Compound & Space group & Case & Theory & Remark & Result & measured \\
\hline
GeI$_{2}$LaY & No. 160 & (0001) biaxial strain, ε = +3% & HSE06 & - & calculated smallest direct gap 1.130 eV & - \\
P$_{4}$Si$_{3}$ & No. 220 & - & WC & doubtful & density of states within about 0.4 eV of the Fermi level 0.281 states/eV per atom & - \\
AsMgNa & No. 129 & - & PBEsol & - & shear modulus (Hill average) 21.20 GPa; Young's modulus (Hill average) 53.01 GPa; elastic constant C11 79.15 GPa; elastic constant C12 6.80 GPa; elastic constant C13 20.11 GPa & - \\
Cu$_{2}$GaInO$_{4}$ & No. 12 & - & PBEsol & - & calculated band gap 0.5 eV & - \\
ordered Sn$_{0.2}$Si$_{0.8}$C & No. 156 & (0001) biaxial strain, ε = -0.8% & PBEsol & - & volume 11 Å³/atom & - \\
O$_{2}$V & No. 87 & under 10 GPa & PBE & doubtful: the average over energy may be far from the value at the Fermi level itself, and can even change the other way & density of states within about 0.4 eV of the Fermi level 0.441 states/eV per atom; spin polarisation near the Fermi level 83.22 % & - \\
AgAl$_{3}$ & No. 123 & (001) biaxial strain, ε = -2% & PBE & doubtful & density of states within about 0.2 eV of the Fermi level 0.348 states/eV per atom; mean Fermi velocity 9.797 10⁵ m/s; energy relative to the unstrained cell 8.330 meV/atom & - \\
ordered MnSe$_{0.5}$Te$_{0.5}$ & No. 187 & under uniaxial strain of -3.6% in the [0001] direction & PBEsol & - & mean transverse strain 1.210 % & - \\
BiSb3Te6 & - & sheet & PET-OMAD-S (machine-learned potential) & - & formation energy -0.1 eV/atom & - \\
L10 FePd & No. 123 & spins antiparallel between neighbouring (100) planes & PBEsol & - & density of states within about 0.4 eV of the Fermi level 1.090 states/eV per atom; largest spin moment on one atom 2.887 μB; energy relative to the ferromagnetic start 96.62 meV per Fe atom & FePd (P4/mmm): ordered moment = 3.01 μB (for Fe, extrapolated from room temperature to 0 K, by neutron diffraction) \\
PbS & - & atomically thin sheet & PBEsol & doubtful & ionization potential 6.9 eV & - \\
Pt$_{2}$Si$_{3}$ & No. 194 & - & PET-MAD-S 1.6 (machine-learned potential) & - & volume 16 Å³/atom & - \\
LiBiSeTe & Pmn21 & - & PBEsol & - & longest distance from Bi to its first shell of neighbours 3.482 Å & - \\
Co$_{3}$Ge$_{2}$SiTi$_{3}$ & No. 174 & - & PBEsol & - & volume 13 Å³/atom & - \\
WMoS4 & Pm & - & GW (G0W0@PBEsol) & - & calculated smallest direct gap 1.984 eV & WMoS4 (alloy, P63/mmc): smallest direct gap = 1.85 eV (photoluminescence) \\
3R-WS2 & R3m & -1.5% biaxial strain in the (0001) plane & r2SCAN+D3(BJ) & - & lowest optical phonon at the zone centre (negative if imaginary) 303.8 cm⁻¹; mean electronic relative permittivity 10.59; long-wavelength refractive index (mean over directions) 3.254; birefringence (extraordinary less ordinary index) -1.226 & WS2 (P63/mmc): size of the birefringence = 1.31 (roughly, optically negative, for light of 1,550 nm, by spectroscopic ellipsometry, on exfoliated multilayer flakes); unstrained WS2 (3R, R3m): electronic permittivity = 6.8 (along c, from reflectance at 0.83 um, at liquid-nitrogen temperature); unstrained WS2 (layered, uniaxial, P63/mmc): refractive index = 2.44 (at 1550 nm, along c, spectroscopic ellipsometry) \\
Ga & I-43d & -1% biaxial strain in the (111) plane & PBE & - & volume 19 Å³/atom & unstrained Ga (Cmcm): volume = 18.68 Å³/atom (257 K, diffraction) \\
CoNi3Si2 & P21/m & +3.6% biaxial strain in the (001) plane, other dimensions held & PBE & - & density of states within about 0.4 eV of the Fermi level 0.568 states/eV per atom & - \\
rock-salt CaSe & No. 225 & under uniaxial strain of +2.4% in the [111] direction & GW (G0W0@PBE) & - & calculated smallest direct gap 4.574 eV & unstrained CaSe (Fm-3m): smallest direct gap = 4.9 eV \\
Mg$_{4}$N$_{4}$V & No. 215 & - & MACE-MPA-0 (machine-learned potential) & - & formation energy -0.5 eV/atom & - \\
ScInAlN3 & Cm & -3.6% biaxial strain in the (001) plane & HSE06 & - & calculated band gap 2.9 eV & - \\
GePd$_{4}$Ti & No. 187 & - & PBE+rVV10L & - & density of states within about 0.2 eV of the Fermi level 0.734 states/eV per atom & - \\
Al$_{2}$As$_{2}$GaP & No. 119 & under 2 GPa & PBEsol & - & electron effective mass 0.33 m_e & - \\
ordered Ti$_{0.8}$Zr$_{0.2}$N & No. 166 & - & LDA & - & density of states within about 0.2 eV of the Fermi level 0.403 states/eV per atom & - \\